First-principles data

Calculations on AuIn₃₂As₇P₂₄ (Cmm2) with r2SCAN+rVV10 yield a calculated bandgap energy of 0.32 eV.
Calculations on Ra3Zn2Ga (C2/c) with r²SCAN yield a calculated bandgap energy of 0.00 eV.
With GW (G₀W₀@r2SCAN), we obtain for α-zinc diphosphide (start: r²SCAN) a calculated bandgap energy of 2.26 eV. Experimentally, it has a band gap of 2.14 eV (300 K, indirect absorption edge).
With DD-RSH-CAM with spin-orbit coupling, we obtain for hemimorphite (Zn₄Si₂O₇(OH)₂·H₂O) a calculated bandgap energy of 8.05 eV.
With HSE, we obtain for CuGe₂As₃ (Cc) a calculated bandgap energy of 0.09 eV.
With HSE, we obtain for reidite (zirconium silicate) a calculated bandgap energy of 6.04 eV. In experiments on ZrSiO4 (phase not stated), the band gap is 6.5 eV.
With HSE, we obtain for ordered CdSe₀.₂S₀.₈ (R3m) a calculated bandgap energy of 1.71 eV.
Calculations on ordered SrHf₀.₁₂₅Ti₀.₈₇₅O₃ (I4mm) with HSE yield a calculated bandgap energy of 3.43 eV.
Calculations on K₃V₃O₈ (P3̄m1) with r2SCAN+U yield a calculated bandgap energy of 1.42 eV.
With HSE, we obtain for HoH₂I (R3̄m) (remark: 4f levels left out) a calculated bandgap energy of 2.27 eV.
With DD-r2SCANH, we obtain for LiNdS2 (I41/amd) (remark: 4f levels left out) a calculated bandgap energy of 3.21 eV.
Calculations on cobalt mononitride (F4̄3m) (non-spin-polarized) with r²SCAN yield a calculated bandgap energy of 0.00 eV.
With G0W0 with spin-orbit coupling, we obtain for Al₂SeO₆ (P4₂/mnm) a calculated bandgap energy of 4.46 eV.
Calculations on La₇Nb₂₄VO₇₂ (P1) with HSE yield a calculated bandgap energy of 2.56 eV.
Calculations on HfTeO₅ (Cc) with HSE yield a calculated bandgap energy of 3.07 eV.
Calculations on Na2MgSi2O6 (Fdd2) with HSE yield a calculated bandgap energy of 6.20 eV.
Calculations on AuIrTe4 (P2/m) with r2SCANh yield a calculated bandgap energy of 0.24 eV.
With HSE06+D3, we obtain for Cu₂HgSiTe₂Se₂ (C2) a calculated bandgap energy of 0.98 eV.
With HSE, we obtain for cubic hafnium oxide a calculated bandgap energy of 5.41 eV. Experiment gives HfO2 (monoclinic, P21/c) a band gap of 5.7 eV.
Calculations on Cd(OH)2 (P-3m1) with HSE yield a calculated bandgap energy of 3.43 eV. In experiments on Cd(OH)2 (P-3m1), the band gap is 4.45 eV (nanostructure, 40 nm, optical absorption).
With HSE, we obtain for BiAsSe₃ (Pnma) a calculated bandgap energy of 0.91 eV.
Calculations on indium(III) telluride (P3̄m1) with HSE yield a calculated bandgap energy of 0.00 eV. Experimentally, In2Te3 (β, F-43m) has a band gap of 1.02 eV (300 K, indirect, optical).
Calculations on Cs₂CuNbSe₄ (Fddd) with HSE06 with spin-orbit coupling yield a calculated bandgap energy of 2.50 eV.
Calculations on CdC₄N₂H₄Cl₂ (C2/m) with HSE yield a calculated bandgap energy of 3.85 eV.